Benchmark for LiGaSe2 (Pna21)

Volume. Calculations give 23.45 Å³/atom with r²SCAN, 23.47 Å³/atom with PBE0, 24.13 Å³/atom with PBE, 23.55 Å³/atom with optB86b-vdW, 24.46 Å³/atom with B3LYP, 23.13 Å³/atom with PBEsol, 22.39 Å³/atom with revPBE+D3, 23.08 Å³/atom with r²SCAN+D4, 22.83 Å³/atom with HSEsol, 23.49 Å³/atom with HSE06, 24.42 Å³/atom with BEEF-vdW, 22.15 Å³/atom with LDA, 24.13 Å³/atom with rVV10 and 23.6 Å³/atom with rev-vdW-DF2. Measurements give 22.98 Å³/atom (diffraction).

Density. Calculations give 4.04 g/cm³ with PBE, 4.22 g/cm³ with r²SCAN+rVV10, 4.15 g/cm³ with HSE06 and 4.15 g/cm³ with r²SCAN. Experiment gives 4.24 g/cm³ (single crystal, calculated from X-ray cell).

Band gap. Calculations give 2.78 eV with r²SCAN+D4, 3.78 eV with G₀W₀@r²SCAN, on the r²SCAN structure, 2.73 eV with r²SCAN, 2.37 eV with r²SCAN's gap plus its shift to 300 K, by r²SCAN's harmonic phonons, and in part a learned potential's expansion of a structure that it relaxed and DFT didn't, on the r²SCAN structure, 2.07 eV with PBE, 2.38 eV with revPBE+D3, 3.85 eV with PBE0, 1.81 eV with BLYP, 3.07 eV with LAK, on the r²SCAN structure, 3.66 eV with GLLB-SC, 2.19 eV with LDA, 3.21 eV with HSE06, 2.62 eV with SCAN and 3.67 eV with G0W0 with spin-orbit coupling. Experiment gives 3.3 eV (powder, diffuse reflectance), 3.34 eV (single crystal, 298 K), 3.13 eV (295 K, optical transmittance) and 3.66 eV (at 80 K, from the optical absorption edge, on a single crystal).